Computed values

With GGA-PBEsol, we obtain for Hf2ZrC3 in P2/m an a of 5.674 Å, a cell length b of 3.276 Å, a lattice parameter c of 8.026 Å and an angle between the a and c axes of the conventional cell of 90.02 deg.
With HSE06@PBE, we obtain for a 2D form of Hf₂S₅SeZr in Cm (thickness of 2 layers) an ionization potential (IP) of 6.55 eV.
Calculations on a 2D form of r-boron nitride in R3m (thickness of 2 layers) with HSE (remark: doubtful) yield an electron affinity (EA) of 0.84 eV. As measured, BN (cubic, F-43m) has an electron affinity of -0.3 eV.
Calculations on Al3Ni in Pm-3m with GGA-PBE yield a DOS near EF (about ±0.4 eV) of 0.482 states/eV per atom, a polycrystalline shear modulus in the Voigt-Reuss-Hill approximation of 36.28 GPa, an E_Hill of 98.20 GPa, an enthalpy of mixing ΔH_mix with respect to pure Fm3̄m nickel and Fm3̄m aluminum of -217.8 meV atom⁻¹, a VRH Poisson's ratio of 0.353 and an isotropic aggregate VP of 6.260 km s⁻¹. When Al3Ni (Pnma) is measured, the Young's modulus is 143 GPa.
Calculations on substitutional Mn on the Zn site (MnZn) in ordered Cd₀.₅Zn₀.₅Te in R3m (25% Mn substitution) with HSE yield a computed largest spacing between adjacent energy levels near the Fermi level of 1.476 eV, a computed energy gap between occupied and unoccupied states of 1.476 eV, a net spin magnetisation per cell of 5 μ_B and a maximum local spin moment of 4.473 μ_B.
Calculations on the zinc-blende gallium monophosphide(110) surface in F4̄3m (slab thickness = 9.7 Å) with CHGNet 0.3.0 (machine-learned potential) yield a surface energy γ of 0.42 J/m^2. When the (110) surface of GaP (F-43m) is measured, the surface energy is 1.9 J/m² (zinc-blende, (110) face).
With r²SCAN, we obtain for a neutral Mo vacancy (VMo) (site 3 of 4) in ordered MoS₀.₂₅Se₁.₇₅ in Cm (24-atom cell, chemical potentials of the pure elements) (remark: doubtful: it includes the strain energy of another functional's geometry) an E_form of 5.39 eV.
Calculations on full-Heusler Fe₂SnTi with r²SCAN yield a volume of 13.4 Å³/atom. When it is measured, the volume is 13.96 Å³/atom (diffraction).
Calculations on neutral Te on the Bi site (TeBi) (next to 3 Se and 3 Te) in ordered BiSbSe₁.₅Te₁.₅ in Cm (30-atom supercell) with PBE+D3(BJ) yield an average outward relaxation of the first-neighbor shell around the defect of -0.020 Å and a greatest distance moved by any host atom of 0.159 Å.
Calculations on ordered Li₂Se₀.₂₅S₀.₇₅ in Pm3̄m with GGA-PBEsol yield a bulk modulus B0 of 40 GPa.
With MACE-MPA-0+D3(BJ) (machine-learned potential), we obtain for a 2D form of epsilon-indium(II) selenide (1-layer slab) an energy of cleavage of 0.28 J/m^2.
Calculations on ordered RuGe₀.₅Si₀.₅ in P4/mmm with r²SCAN yield a computed band gap of 0.00 eV. Measurements on RuGe0.5Si0.5 (alloy, P213) find a band gap of 0.2 eV (electrical transport).